DFT results

AlAs₃GaIn [P3m1] by DFT-PBE => volume 25.6 Å³ per atom
AgCuZn₂ [P4/mmm], +1.5% [110] uniaxial strain by MACE-MPA-0 (machine-learned potential) => volume 14.6 Å³ per atom
MnN₂Si [Pna2₁] by DFT-PBE => calculated band gap 1.53 eV [experiment: band gap 3.5 eV (powder, diffuse reflectance)]
ordered SrHf₀.₅Zr₀.₅O₃ [I4/m] by DFT-PBE => mean electron mass 0.67 electron masses
Ca₂O₆SnTa [P4/mmm], 5 GPa by PET-OMat-S (machine-learned potential) => volume 13.2 Å³ per atom
GaN₇Sc₆ [Immm], (001) in-plane biaxial strain of +1% by DFT-PBEsol => volume 11.1 Å³ per atom
BrCu, sheet, at the lattice parameters of CuI by rSCAN => electron affinity 3.44 eV
HfN₃NbTi [P3m1] by SCAN => density of states within about 0.2 eV of the Fermi level 0.376 states/eV per atom
C₂SiTa [P3m1] by rev-vdW-DF2 => energy of formation -0.07 eV per atom
ScAlO3 [R3c], +3% biaxial strain in the (0001) plane, other dimensions held by rigid-ion Morse (force field) => energy relative to the unstrained cell 29.67 meV/atom, mean in-plane stress, positive in tension 14.59 GPa
Ga₃In₃O₁₂W [R3], +2% biaxial strain parallel to (0001), zero out-of-plane strain by PET-OMat-S (machine-learned potential) => energy relative to the unstrained cell 7.460 meV/atom, mean in-plane stress, positive in tension 4.721 GPa
GeSi5 [P3m1] by MACE-MPA-0 (machine-learned potential) => volume 20.9 Å³ per atom
Fe₉Pd₂Pt [Cmmm], +3.6% shear, axes [100] and [010] by DFT (LDA) => density of states within about 0.4 eV of the Fermi level 1.397 states/eV per atom, spin polarisation near the Fermi level -15.06 %, largest spin moment on one atom 2.501 μB
Al₂GaIn₃Sb₆ [P-4m2] by MACE-MPA-0 (machine-learned potential) (remark: without LO-TO splitting) => top optical phonon 283 cm⁻¹
HfO₄Si [Cmmm], at the lattice parameters of GeSiO₄ by GW (G0W0 from PBE) => calculated band gap 3.95 eV [experiment: unstrained HfO4Si (amorphous): band gap 6.0 eV]
PtSb [Fm-3m] by LAK => density of states within about 0.2 eV of the Fermi level 0.460 states/eV per atom, mean Fermi velocity 12.00 10⁵ m/s, energy relative to the P63/mmc structure 104.8 meV/atom
ZnSeO4, sheet by DFT-PBEsol => electron affinity 6.22 eV
Co₄ErSi [P-6m2] by DFT-PBE => density of states within about 0.2 eV of the Fermi level 1.754 states/eV per atom, spin polarisation near the Fermi level -75.51 %, largest spin moment on one atom 2.495 μB
S₃Zr, sheet by DFT-PBEsol => mean distance to the nearest neighbour 2.334 Å, height between the outermost atoms 5.861 Å, lattice constant a 3.603 Å, lattice constant b 5.083 Å, mean distance from the Zr site to its 8 nearest neighbours 2.619 Å
GeSSe [P3m1], -2.4% biaxial strain parallel to (0001), zero out-of-plane strain by RPBE+D3 => energy relative to the unstrained cell 13.32 meV/atom, mean in-plane stress, positive in tension -4.126 GPa
BaCdMgO₆Te [F-43m] by GW (G0W0 from PBEsol) => calculated smallest direct gap 1.279 eV
ordered Sn₀.₇₅Ge₀.₂₅O₂ [I-42m], (001) in-plane biaxial strain of +1.2% by DFT-PBEsol => strain normal to the (001) plane -1.098 %
CdHgSe₃Zn [Imm2] by DFT-PBEsol => bulk modulus 56 GPa
CN₂VW₂ [Amm2] by DFT-PBE (remark: doubtful: it includes the strain energy of another functional's geometry) => energy of formation -0.40 eV per atom